K2NiF4-type Ba2ZrS4 / B3LYP / E_form -2.2 eV per atom
L10 PtHg / PBE+D3 / length of lattice vector a 2.988 Å / lattice parameter c 3.896 Å; vs experiment: a = 2.971, c = 3.825 Å (diffraction)
rock-salt quicklime / optB86b-vdW / second-order elastic constant C33 229 GPa / second-order elastic constant C44 76.4 GPa / second-order elastic constant C66 76.4 GPa; vs experiment: C44 = 81 GPa (NaCl type, single crystal, 298 K, adiabatic)
RbAuI3 (space group C2/m, monoclinic) / HSEsol / length of lattice vector a 13.219 Å / b 7.843 Å / lattice parameter c 8.751 Å / unit-cell angle β 117.26 deg; vs experiment: a = 13.447, b = 7.873, c = 8.767 Å (single crystal, 200 K, single-crystal X-ray diffraction, on the paper's own axes)
diamond cubic silicon (space group Fd-3m, cubic) / OFR2 / compressional wave velocity v_p 8.86 km/s / shear-wave speed 5.31 km/s / Debye temperature 642 K; vs experiment: longitudinal speed of sound = 9101 m/s, transverse speed of sound = 5845 m/s, or 5.845 km/s (diamond, 298 K), Debye temperature = 640 K (diamond, 300 K)
T′-Nd2CuO4 (space group I4/mmm) / r2SCAN (remark: with HSE06's ε∞) / top Γ-point phonon frequency ν_max with the long-range dipole-dipole (LO-TO) correction 623 cm-1
LuNi2B2C (space group I4/mmm) / PBE0 / G (polycrystalline average) 75.0 GPa / tensile modulus (isotropic) 200 GPa / ν (polycrystalline) 0.334 / second-order elastic constant C11 289 GPa / second-order elastic constant C12 158 GPa / second-order elastic constant C13 160 GPa; vs experiment: C11 = 293.9 GPa (77 K, ultrasonic phase method), C12 = 163.4 GPa (77 K, ultrasonic phase method)
RbPb2Br5 (space group I4/mcm, tetragonal) / PBE / E_form -1.2 eV per atom
strontium nitrate (space group Pa-3, cubic) / vdW-DF2 / bulk modulus B_0 34 GPa; vs experiment: bulk modulus = 33.66 GPa (293 K, from ultrasonic elastic constants)
Cs2AgVS4 (space group Fddd, orthorhombic), lattice parameters and atomic positions from r2SCAN+rVV10 / DD-RSH-CAM with spin-orbit coupling / calculated minimum direct band gap 3.86 eV
LiIn (space group Fd-3m) / PBEsol / second-order elastic constant C33 43.1 GPa / second-order elastic constant C44 32.1 GPa / second-order elastic constant C66 32.1 GPa; vs experiment: C44 = 26.66 GPa (single crystal, 293 K, ultrasonic)
K4Nb2S11 (space group Pca21, orthorhombic), lattice parameters and atomic positions from r2SCAN+rVV10 / r2SCANh / calculated minimum direct band gap 2.24 eV
manganese metasilicate clinopyroxene / SCAN / length of lattice vector a 9.511 Å / b 9.284 Å / lattice parameter c 5.325 Å / unit-cell angle β 102.44 deg
transjordanite (dinickel phosphide) / RPBE / spin contribution to the Ni magnetic moment 0.00 Bohr magnetons
indium(I) iodide (space group Cmcm, orthorhombic) / r2SCAN / cell volume per atom 38 Å³/atom; vs experiment: volume = 37.35 Å³/atom (diffraction)
rock-salt lanthanum monosulfide (space group Fm-3m, cubic) / HSE06 / E_form -2.4 eV per atom; vs experiment: formation enthalpy = -472 kJ/mol (298 K, solution calorimetry)
cesium tetrachloromercurate (space group Pnma, orthorhombic) / AM05 / calculated minimum direct band gap 3.15 eV
potassium metaborate (space group R-3c, rhombohedral) / HSE06+D3 / calculated minimum direct band gap 6.10 eV
CsLu7S11 (space group Cmce, orthorhombic) / HSE06+D3 / length of lattice vector a 15.064 Å / b 13.238 Å / lattice parameter c 18.580 Å; vs experiment: a = 15.228, b = 13.357, c = 18.777 Å (293 K, diffraction, on the paper's own axes)
cadmium chromium selenide spinel / SCAN / spin contribution to the Cr magnetic moment 2.87 Bohr magnetons
SnGeS3 (space group P21/c, monoclinic) / HSE06 / calculated minimum direct band gap 2.50 eV; vs experiment: band gap = 2.23 eV
C12A7 (space group I-4, tetragonal) / vdW-DF2 / E_form -3.5 eV per atom; vs experiment: Ca12Al14O33 (mayenite, I-43d): formation enthalpy = -19431 kJ/mol (298 K)
barium pentatitanate (space group P21/c, monoclinic) / revPBE / length of lattice vector a 7.677 Å / b 14.344 Å / lattice parameter c 10.109 Å / unit-cell angle β 130.30 deg
iridium diselenide (space group Pnma, orthorhombic) / optB88-vdW / cell volume per atom 20 Å³/atom; vs experiment: volume = 19.35 Å³/atom (diffraction)